| crystal | symmetry | system | functional | remark | workfunction [eV] | experiment |
|---|---|---|---|---|---|---|
| zirconium boride ZrB12 | Fm-3m, cubic | (001)-oriented surface, 7.4 Å film | LDA | - | 5.6 | - |
| HfZr | - | (11-20) film, about 8 Å thick | PBEsol | - | 3.2 | - |
| dhcp Pd (0001) | - | 15.8 Å film | PBEsol | - | 5.4 | Pd (fcc (A1), Fm-3m): work function = 4.99 eV |
| ZrPtSi2 | Pmn21 | (010) surface, 11.5 Å film | PBE | - | 3.7 | - |
| Ti-Mo compound TiMo | - | slab model of the (010) surface, about 12 Å thick ({110} on the underlying cubic axes), with Al for the outermost Ti | r²SCAN | - | 4.5 | - |
| ZrSiS (100) | P4/nmm, tetragonal | 5.3 Å film | PBE | - | 4.3 | - |
| θ-Al2Cu (101) | - | 3.8 Å film | PBE | - | 4.4 | - |
| K-Au compound K2Au3 | Immm, orthorhombic | (100)-oriented surface, 4.8 Å film | r²SCAN | doubtful | 3.5 | - |
| IrInBi | F-43m | (110) surface, 6.8 Å film | r²SCAN | - | 4.4 | - |
| molybdenum sulfide MoS2 | - | Re(Mo) center in a sheet, 8.33% Re | PBE | - | 4.1 | - |
| Ta3Ge4Si2 | C2 | (001) surface, 13.4 Å film | optB88-vdW | - | 4.5 | - |
| cobalt platinum silicide CoPtSi4 | R-3m, rhombohedral | (11-20)-oriented surface, 5.9 Å film | r²SCAN | - | 5.0 | - |
| In | Im-3m | (110) surface, 16.2 Å film | PBE+D3 | - | 3.9 | In (I4/mmm): work function = 4.09 eV (polycrystal, photoelectric effect) |
| Nb2WCN2 (11-20) | P3m1, trigonal | 8.8 Å film | PBE | - | 4.2 | - |
| 4Ha-NbSe2 | - | 2D sheet, 1 layer | PBE+D3(BJ) | - | 5.5 | NbSe2 (P63/mmc): work function = 5.9 eV |
| TaMoCN (11-20) | P3m1, trigonal | 7.3 Å film | PBEsol | - | 3.9 | - |
| PtCoO2 delafossite (11-20) | - | 4.2 Å film | PBE+U | - | 4.7 | - |
| ordered Sb2S1.5Te1.5 | Cm, monoclinic | 2D sheet, 3 layers | PBE+D3(BJ) | doubtful | 5.8 | - |
| IrPtSi2 | - | (100) film, about 7 Å thick (on the ordered crystal's own axes), with Ru for the outermost Ir | HSE06 | doubtful: this k-mesh is coarse for a metal | 4.9 | - |
| Ni-Rh-Cu-Al compound NiRhCuAl | Pmm2, orthorhombic | (110)-oriented surface, 8.6 Å film | r²SCAN | - | 4.9 | - |
| iridium boride Ir2B3 | C2/m, monoclinic | (100)-oriented surface, 15.7 Å film | PBE | - | 5.3 | - |
| strontium yttrium cobalt oxide SrYCoO4 | I4mm, tetragonal | (100)-oriented surface, 5.5 Å film | PBEsol | - | 3.4 | - |
| Mn-Fe-Co compound MnFe2Co2 | C2/m, monoclinic | (001)-oriented surface, 9.1 Å film | PBE | - | 4.3 | - |
| Hf2Zr2CN3 (11-20) | P-3m1, trigonal | 7.9 Å film | PBEsol | - | 3.7 | - |
| Sc2Bi2As3I3 | C2/m | sheet, 2 layers | LDA | - | 5.3 | - |
| orthorhombic NiGe | Pnma | (100) surface, 7.9 Å film | LDA | - | 4.9 | - |
| hcp Ru | P63/mmc | (0001) surface, 8.5 Å film | PBE | - | 5.0 | work function = 5.4 eV ((0001) face) |
| CrB-type ScSi (100) | Cmcm, orthorhombic | 7.9 Å film | optB88-vdW | - | 4.2 | - |
| MnPtSb | F-43m | (110) surface, 4.4 Å film | r²SCAN | - | 4.5 | - |
| PdNiGeSi (100) | Pmn21, orthorhombic | 5.1 Å film | r²SCAN | - | 4.5 | - |
| Fe-Co-Au compound Fe2CoAu | Pmmm, orthorhombic | (110)-oriented surface, 6.5 Å film | PBE | - | 4.7 | - |
| cubic VFeSb (110) | - | 10.2 Å film | revTPSS | doubtful | 4.2 | - |